Computed values

crystal	space group	system	observed	method	computed band gap [eV]
CrPt2Cd	No. 123	-	-	AM05	0.00
scandium tantalate	No. 4	+3% shear strain between [100] and [010]	-	PBEsol	3.15
FePt3Mg2	No. 123	-	-	HSE12s	0.00
MnFe3Co2Ni2	No. 38	at 10 GPa	-	PBEsol	0.00
LaIr3Ni2	P6/mmm	-	-	LAK	0.00
chalcopyrite copper aluminum ditelluride	-	+1.6% uniaxial strain along [100]	unstrained CuAlTe2 (I-42d): band gap = 2.06 eV	HSE12s	2.31
Ag2ZnCl4	No. 40	-	-	r²SCAN	2.29
Sn3PbTe4	No. 221	at 3 GPa	-	SCAN	0.00
tetragonal thallium monoselenide	No. 140	-	band gap = 0.74 eV (298 K)	SCAN	0.36
Y4CuAg2In	No. 166	-	-	SOGGA	0.00
carbon	No. 166	+3.6% shear strain between [1-100] and [11-20]	unstrained C (diamond, Fd-3m): band gap = 5.6 eV (300 K)	HSE06	0.00
MnFePb2	No. 123	-	-	PBEsol+SOC	0.00
W2TiMoS8	No. 156	+1.6% biaxial strain in the (0001) plane	-	r²SCAN	0.00
PtLi7	Fm-3m	+3% biaxial strain in the (001) plane, other dimensions held	-	LDA (VWN)	0.00
MnPtTe	No. 160	-1% uniaxial strain along [1-100]	-	SOGGA	0.00
Ba2YZrO6	No. 12	+2.25% biaxial strain in the (010) plane, other dimensions held	-	LDA	0.00
Ca2SmIr	No. 63	-	-	HSE06	0.00
ZrTi3Ge2	No. 42	-	-	LDA	0.00
wurtzite-stannite Ag2HgSnSe4	-	-	-	HSE06	0.46
In7GaTe3Se5	P3m1	-1.5% biaxial strain in the (0001) plane	-	HSE06+D3	0.84
LaFeSi3	I4mm	-	-	MS-PBEl	0.00
ScIn3AlN5	No. 44	+1% biaxial strain in the (001) plane	-	HSE06	1.55
lanthanum zirconate	No. 12	-3% biaxial strain in the (001) plane	-	HSE06	5.78
guanajuatite (bismuth selenide)	-	-1.5% uniaxial strain along [010]	unstrained Bi2Se3 (tetradymite type, R-3m): band gap = 0.28 eV	HSE06	1.55
Ti5Ge2Si3	P2/m	-	-	WC	0.00
Ni2AuSn4	No. 166	+2.4% biaxial strain in the (11-20) plane	-	PBEsol	0.00
Fe3Co3PdNi5	No. 25	at 16 GPa	-	r²SCAN	0.00
NbPd2	No. 71	+3% uniaxial strain along [100], other dimensions held	-	HSE06	0.00
Ca2AgPd3Al4	No. 115	on the lattice of Sr2AgPd3Al4	-	revTPSS	0.00
B6As5Sb	Pm	-3% biaxial strain in the (100) plane	-	TASK	0.82
Ag5Pd3Al	No. 44	+1.2% biaxial strain in the (010) plane	-	PBEsol	0.00
Sr4CaTe5	R-3m	-	-	B1WC	2.49